Computed values

| crystal | space group | system | theory | remark | result | lab value |
|---|---|---|---|---|---|---|
| BaLaAgS3 | Cmcm, #63 | +3% uniaxial strain along [001], other dimensions held | MACE-MPA-0 (machine-learned potential) | - | wavenumber of the lowest-lying optical phonon at the Brillouin zone centre (negative if imaginary) 39.19 1/cm | - |
| YZrCu2Sn2 | P-6m2 | - | PET-MAD-S 1.6 (machine-learned potential) | - | G_Hill 43.21 GPa; VRH-averaged elastic modulus E 111.0 GPa; stiffness matrix element C11 172.0 GPa; stiffness matrix element C12 66.16 GPa; stiffness matrix element C13 70.92 GPa; stiffness matrix element C33 80.37 GPa | - |
| Ag2SnGeBr6 | R3, #146 | -1.5% uniaxial strain along [0001] | r2SCAN+SOC | - | energy difference ΔE with respect to the unstrained lattice 0.225 meV atom⁻¹; σ_uniaxial (tensile > 0) -0.145 GPa | - |
| RuMn | R-3m | on the lattice of NiMn | PET-OMat-S (machine-learned potential) | without LO-TO splitting | top zone-centre optical mode 364 1/cm | - |
| CrPdFe3Ni | R3m, #160 | - | DFT-PBEsol | doubtful | bulk modulus B0 166 GPa | - |
| TiWC | Cm | - | LAK | - | formation energy from the elements -0.47 eV per atom | - |
| W2V2CN3 | Pm, #6 | - | DFT (r2SCAN) | - | D(E) averaged from about 0.2 eV below to about 0.2 eV above EF 0.379 states/eV per atom | - |
| Y2Rh3Si | R-3m, #166 | - | optB88-vdW | - | calculated Eg 0.00 eV | - |
| LuCuSi | P6_3mc, #186 | - | r2SCAN+SOC | - | volume per atom 17.0 Å³ per atom | LuCuSi (P63/mmc): volume 17.33 Å³/atom (diffraction) |
| W4Cu | I4/mmm, #139 | - | hybrid DFT (HSE06) | - | calculated Eg 0.00 eV | - |
| ScGeTe3 | P-31m | - | rev-vdW-DF2 | - | formation energy from the elements -0.69 eV per atom | - |
| Ba2AuCu2 | R-3m, #166 | - | PET-MAD-S 1.6 (machine-learned potential) | - | G_Hill 6.95 GPa; VRH-averaged elastic modulus E 18.84 GPa; stiffness matrix element C11 59.59 GPa; stiffness matrix element C12 44.28 GPa; stiffness matrix element C13 0.48 GPa; stiffness matrix element C33 25.49 GPa | - |
| WAlO4 | P2_1/c, #14 | - | PET-OMAD-S (machine-learned potential) | without LO-TO splitting | top zone-centre optical mode 803 1/cm | - |
| Cd4STe3 | P3m1 | - | optB88-vdW | - | formation energy from the elements -0.48 eV per atom | - |
| ZrSi | Fm-3m, #225 | - | PET-OMAD-S (machine-learned potential) | - | formation energy from the elements -0.74 eV per atom | ZrSi (phase not stated): formation enthalpy -160 kJ/mol, or -0.81 eV/atom |
| LaAg2Si2 | I4/mmm | - | PBEsol+U | - | calculated Eg 0.00 eV | - |
| Cs2AgNbSe4 | Fddd, #70 | - | PET-MAD-S 1.6 (machine-learned potential) | - | formation energy from the elements -1.15 eV per atom | - |
| MgSnAs2 | Pna2_1, #33 | on the lattice of MgGeAs2 | DD-r2SCANH | - | calculated min. direct gap 2.140 eV | - |
| BaCu3In | I4mm | on the lattice of BaAg3In | r2SCAN+SOC | - | D(E) averaged from about 0.2 eV below to about 0.2 eV above EF 0.435 states/eV per atom | - |
| ZnCd4SSe4 | Imm2, #44 | - | DFT (r2SCAN) | - | calculated Eg 1.16 eV | - |
| AlBN2 | P-4m2, #115 | at 2.5 GPa | LAK | - | volume per atom 8.1 Å³ per atom | - |
| TiV4W | F-43m | - | HSE03 | - | calculated Eg 0.00 eV | - |
| NaLiCdO2 | P3m1 | +3% biaxial strain in the (11-20) plane | DFT-PBEsol | - | wavenumber of the lowest-lying optical phonon at the Brillouin zone centre (negative if imaginary) 111.8 1/cm | - |
| GaS | C2/m, #12 | - | HSE06+D3(BJ) | - | calculated Eg 2.65 eV | GaS (P63/mmc): band gap 2.53 eV |
| Zr2N2O | I4/mmm, #139 | - | DFT (LDA) | - | volume per atom 17.0 Å³ per atom | - |
| CdInPTe | R3m, #160 | - | r2SCANh | - | calculated Eg 0.68 eV | - |
| LiGaSSe | I212121 | - | r2SCANh | - | calculated Eg 3.79 eV | - |
| Ag5BiF8 | C2/m, #12 | on the lattice of Ag5InF8 | DFT-PBEsol | without LO-TO splitting | top zone-centre optical mode 403 1/cm | - |
| InBi3Ta4O16 | P1, #1 | - | r2SCAN+D3(BJ)-ATM | - | mean electronic dielectric constant ε∞ 5.465; isotropically averaged refractive index n(λ → ∞) 2.338 | - |
| Cs4RbCuO2Te | P4/mmm, #123 | +2.25% shear strain between [110] and [001] | hybrid DFT (HSE06) | - | calculated min. direct gap 1.977 eV; energy difference ΔE with respect to the unstrained lattice 0.322 meV atom⁻¹; shearing stress (τ) 0.124 GPa | - |
| zinc-blende SiC | - | +0.5% biaxial strain in the (110) plane | DFT (r2SCAN) | - | density 3.194 g cm⁻³; average nearest-neighbor distance ⟨dNN⟩ 1.889 Å; shortest Si–X distance (X in the first shell) 1.889 Å; longest Si bond length in the first coordination shell 1.894 Å; ε⊥ (normal to the (110) plane) -0.131 % | unstrained SiC (β, zincblende, F-43m): density 3.217 g/cm³ (x-ray) |
| Li2SrSiS4 | I-42m, #121 | - | DFT-PBEsol | - | static dielectric constant ε0 9.4 | - |